- KGeI3 (R3m), on the lattice of TlGeI3: mBJ hole mass (harmonic mean over directions) 0.201 m_e
- double perovskite AlSr2SbO6, uniaxial strain ∥ [110]: +2.25%: PW91 hole mass (harmonic mean over directions) 0.997 m_e
- TiSiO4 (F-43m, cubic): GGA-PBE (remark: doubtful) hole mass (harmonic mean over directions) 1.661 m_e
- W2SSe3, sheet, +1% uniaxial strain in its plane, at right angles to a shortest lattice vector: GFN1-xTB (tight binding) hole mass (harmonic mean over directions) 0.778 m_e, energy relative to the unstrained cell 1.010 meV/atom, uniaxial stress, positive in tension 1.042 N/m
- InAs (F-43m, cubic), at p = 3 GPa: MS2 (remark: doubtful: the gap is so narrow that the bands may be inverted) hole mass (harmonic mean over directions) 0.044 m_e; vs lab value: InAs (F-43m) at ambient pressure: hole mass 0.41 m_e (mean value)
- AlB3N4 (Imm2, orthorhombic), at p = 4 GPa: PBE+D3(BJ) (remark: doubtful) hole mass (harmonic mean over directions) 1.113 m_e
- Hf3S4Se2, sheet, strained -0.75% along both in-plane axes: GLLB-SC hole mass (harmonic mean over directions) 0.258 m_e
- Bi2Mg2Ca (P-3m1, trigonal): GGA-PBEsol hole mass (harmonic mean over directions) 0.103 m_e; vs lab value: hole mass 0.46 m_e (single crystal, density-of-states mass from room-temperature Seebeck and Hall data)
- WSe3 (P4/ncc): r²SCAN hole mass (harmonic mean over directions) 0.904 m_e
- TiHfPb2O6 (Pmm2, orthorhombic), (001)-plane biaxial strain: +0.8%: GGA-PBE (remark: doubtful) hole mass (harmonic mean over directions) 0.569 m_e
- Al3GaZn2O8 (Cm, monoclinic): GGA-PBE (remark: doubtful) hole mass (harmonic mean over directions) 1.506 m_e
- Sn2ZrS6 (C2/m, monoclinic), (001)-plane biaxial strain: -0.75%: GLLB-SC hole mass (harmonic mean over directions) 1.315 m_e